{"compound": "NbGe", "system": "(001) film, about 10 Å thick, with Ta for the outermost Nb", "method": "DFT-PBEsol", "theoretical band gap [eV]": 0.00}
{"compound": "Sc2HfZn6", "space_group": "P6/mmm", "system": "(10-10) facet, 19.3 Å film", "method": "DFT-HSE06", "theoretical band gap [eV]": 0.00}
{"compound": "W2SnTe3SSe2", "system": "freestanding sheet", "method": "r2SCAN+rVV10", "theoretical band gap [eV]": 0.00}
{"compound": "tin sesquiselenide", "space_group": "P-3m1", "method": "optB88-vdW", "theoretical band gap [eV]": 0.00}
{"compound": "RhNi4Al5", "space_group": "P4/mmm", "system": "(110) surface, 6.1 Å film", "method": "DFT-HSE06", "theoretical band gap [eV]": 0.00}
{"compound": "VSe", "space_group": "Pnma", "method": "SCAN", "theoretical band gap [eV]": 0.00}
{"compound": "ordered PbSe0.5Te0.5", "space_group": "Pmn21", "system": "(100) facet, 11.4 Å film", "method": "HISS", "theoretical band gap [eV]": 1.06, "expt.": "bulk PbSe0.5Te0.5 (alloy, Fm-3m): band gap = 0.3 eV (300 K, optical gap)"}
{"compound": "Fe8N", "space_group": "I4/mmm", "system": "(101) facet, 12.4 Å film", "method": "DFT-HSE06", "theoretical band gap [eV]": 0.00}
{"compound": "LuAlHF5", "space_group": "I4mm", "method": "DD-r2SCANH", "theoretical band gap [eV]": 11.01}
{"compound": "La2RuIr3", "space_group": "P63/mmc", "system": "(10-10) surface, 14.1 Å film", "method": "DFT-HSE06", "theoretical band gap [eV]": 0.00}
{"compound": "GeSi2", "space_group": "I41/amd", "system": "(110) surface, 8.3 Å film, hydrogen-capped", "method": "HISS", "theoretical band gap [eV]": 2.39}
{"compound": "KAuCl2", "space_group": "P63/mmc", "system": "(11-20) facet, 12.4 Å film", "method": "DFT-PBEsol", "theoretical band gap [eV]": 3.44}